Within r²SCAN+rVV10, Hf3Rh4HgCd (I4mm, #107) is found to have an enthalpy of formation of -0.72 eV per atom.

As measured, PdIn (Pm-3m) has a formation enthalpy of -122.8 kJ/mol (powder, 320 K, liquid-tin solution calorimetry). B2 PdIn was studied in r²SCAN, where its enthalpy of formation equals -0.57 eV per atom.

Within VASP (RPBE), the Pt3Sn overlayer on Re/Pd(111) (+0.8% strain, 150 °C) is found to have a d-band center εd of -2.69 eV, a minimum energy change for swapping with a second-layer atom of 0.42 eV, an energy change upon adsorption of CO of -0.811 eV, a stretching frequency ν(M–CO) at the on-top site of 427 cm^-1 and a C–O stretch frequency of on-top CO of 2054 cm^-1.

Tl8Sm7InSe16 (C2/m, #12) (non-spin-polarized) was studied in r²SCAN+rVV10, where its volume per atom equals 29.4 A^3/atom.